First-principles data

LaRuSi (P4/nmm) was studied in r²SCAN+rVV10, where its computed band gap equals 0.00 eV.

Within r²SCAN+U, BiFe12O19 (Ama2) (remark: the magnetic order is undecided) is found to have a net spin moment of 0.66 μB per atom.

Within HSE06, triclinic C4N5S3 (P-1) is found to have a computed band gap of 1.16 eV.

Within r²SCAN+rVV10, monoclinic ZnSnWSe5 (zinc tin tungsten selenide) (C2) is found to have a volume of 24.4 Å³/atom.

The (110) surface of Fe2ZnGa (P4/mmm) was studied in r²SCAN, where its specific surface energy equals 1.73 J m-2.

monoclinic Cd3Pt(OH)6F2 (C2/m) was studied in G0W0@HSE06, where its lowest direct HSE06+G0W0 bandgap equals 4.97 eV and its G0W0 offset of the lowest direct gap above the band gap (HSE06 starting point) equals 0.00 eV.

orthorhombic AgNO3 (Cmcm) (spin-paired calculation) was studied in r²SCAN+U+rVV10, where its enthalpy of formation equals -0.32 eV/atom. As measured, AgNO3 (Pbca) has a formation enthalpy of -123.1 kJ/mol (298 K).

Within HSE06, tetragonal SiO2 (I-42d) is found to have a computed smallest direct gap of 7.74 eV. As measured, SiO2 (P42/mnm) has an optical gap of 8.75 eV (single crystal, 290 K, optical absorption threshold).

monoclinic V2WO7 (vanadium tungsten oxide) (P21/c) was studied in r²SCAN+U+rVV10 (remark: the magnetic order is undecided), where its net spin moment equals 0.00 μB per atom.

Within r²SCAN, monoclinic ZrTiVCrGe2 (P21/m) is found to have a net spin moment of 0.00 μB per atom.

Within r²SCAN, orthorhombic Hf2VN4 (hafnium vanadium nitride) (Cmcm) is found to have a net spin moment of 0.01 μB per atom.

Within r²SCAN+rVV10, orthorhombic LaBiZnO4 (lanthanum bismuth zinc oxide) (P212121) is found to have an enthalpy of formation of -2.23 eV/atom.

orthorhombic Ni2GaAlS5 (nickel gallium aluminum sulfide) (Pmc21) was studied in r²SCAN+rVV10 (remark: the magnetic order is undecided), where its net spin moment equals 0.00 μB per atom.

Within r²SCAN, SrTiO (Ibam) is found to have a ρ_calc of 4.83 g cm⁻³, an E_hull (compound itself excluded from the hull) of 80 meV per atom, a cohesive energy per atom of 5.03 eV/atom and a total DOS at the Fermi energy of 0.34 per eV per atom.

LiBa2BrO6 (Fm-3m) was studied in HSE06, where its computed smallest direct gap equals 2.52 eV.

Within r²SCAN, tetragonal CdZnSe2 (cadmium zinc selenide) (P-4m2) is found to have a net spin moment of 0.00 μB per atom.